Computed values

NbMoSe₄ (P3̄m1, #164) was studied in rev-vdW-DF2, where its volume equals 21.2 Å³ per atom.
Pt₂PdFe₉ (P4/mmm, #123) (-1.5% [001] uniaxial strain) was studied in PET-OMat-S (machine-learned potential), where its volume equals 13.0 Å³ per atom.
Within GGA-PBEsol, W2Mo4AlGa (P1) is found to have a volume of 15.0 Å³ per atom.
La2Cr2CSi2 (I4/mmm) (at 4 GPa) was studied in LDA, where its volume equals 16.3 Å³ per atom.
PtAg₃ (Pm3̄m, #221) was studied in PET-OMat-S (machine-learned potential), where its volume equals 17.0 Å³ per atom.
Within PET-OMat-S (machine-learned potential), Y₄LuP₅ (I4/m, #87) (biaxially strained by +1% in the (001) plane) is found to have a volume of 22.9 Å³ per atom.
Within r²SCAN, ordered Ga₁.₇₅Al₀.₂₅NP (P3m1, #156) is found to have a volume of 15.6 Å³ per atom.
Within MACE-MPA-0 (machine-learned potential), WCoGe (Pnma, #62) is found to have a volume of 13.3 Å³ per atom.
Within PET-OMAD-S (machine-learned potential), TiTa₂SiC₄ (R3m, #160) is found to have a volume of 10.1 Å³ per atom.
Within r²SCAN, CoPtV₂Si₄ (Pm, #6) (remark: doubtful: it relaxed to a cell whose proportions differ from the given one's by over 8%) is found to have a volume of 13.5 Å³ per atom.
Pb2BeSnTe4 (P2/m) was studied in r²SCAN, where its volume equals 30.3 Å³ per atom.
W₂MoS₅Te (P3m1, #156) was studied in r²SCAN+D3(BJ), where its volume equals 19.0 Å³ per atom.
Within WC, ordered In₀.₈Ga₀.₂P₀.₈As₀.₂ (I4̄m2, #119) is found to have a volume of 25.3 Å³ per atom.
LaAu₂Sn (R3̄m, #166) was studied in MACE-MPA-0 (machine-learned potential), where its volume equals 24.0 Å³ per atom.
MnCoHfSi₂ (I4̄m2, #119) was studied in MACE-MPA-0 (machine-learned potential) (remark: doubtful: it relaxed to a cell whose proportions differ from the given one's by over 8%), where its volume equals 13.9 Å³ per atom.
Within r²SCAN, Mn₂FePdNi₂ (P3m1, #156) is found to have a volume of 12.8 Å³ per atom.
Within GGA-PBEsol, Ti₃FeAl₄ (P4/mmm, #123) is found to have a volume of 14.7 Å³ per atom.
C6H6BIO2 (P-1) (at 0.5 GPa) was studied in rVV10, where its volume equals 11.2 Å³ per atom. Experiment gives C6H6BIO2 (P-1) at ambient pressure a volume of 12.37 Å³/atom (193 K, diffraction).
Within HSE12s+SOC, HfNb₃C₂P₂ (P3m1, #156) is found to have a volume of 13.7 Å³ per atom.
Within PET-OMat-S (machine-learned potential), Sc₂MnFeIr₂Al₂ (P4̄m2, #115) is found to have a volume of 15.0 Å³ per atom.
Sr₃Mn₂O₅ (Immm, #71) was studied in r²SCAN, where its volume equals 14.3 Å³ per atom.
NaIn₃ (Pm3̄m, #221) was studied in GGA-PBEsol, where its volume equals 24.6 Å³ per atom.
PbCdSn₄S₆ (P2/m, #10) (at 6 gigapascals) was studied in r²SCAN, where its volume equals 22.3 Å³ per atom.
Co₂Ni₃Si₁₀ (Immm, #71) (biaxially strained by -1.2% in the (001) plane) was studied in MACE-MPA-0 (machine-learned potential), where its volume equals 13.1 Å³ per atom.
Within r²SCAN, Ga₄Al₃P₂As₅ (Imm2, #44) (at 4 gigapascals) is found to have a volume of 21.1 Å³ per atom.
In₂SnTe (I4̄2d, #122) was studied in r²SCAN, where its volume equals 36.5 Å³ per atom.
Within GGA-PBEsol, La₄ZnAg₂Ga (R3m, #160) (ordering with R3m symmetry, 25% of pairs unlike) is found to have a volume of 25.9 Å³ per atom.
ordered W₀.₅Mo₀.₅VSe₄ (Cm, #8) (biaxially strained by -2.4% in the (100) plane) was studied in r²SCAN+D3(BJ), where its volume equals 19.4 Å³ per atom.
Mg₆RhPt₅ (Cmmm, #65) (-4.5% [010] uniaxial strain) was studied in PET-MAD-S 1.6 (machine-learned potential), where its volume equals 15.2 Å³ per atom.
Within GFN1-xTB (tight binding), Ga6NP4As (P3m1) (at 5 GPa) is found to have a volume of 19.9 Å³ per atom.
Within r²SCAN+rVV10, K2CdSiTe4 (Fmm2) is found to have a volume of 32.2 Å³ per atom.
Within GGA-PBEsol, ScTaMo₄ (C2/m, #12) is found to have a volume of 16.3 Å³ per atom.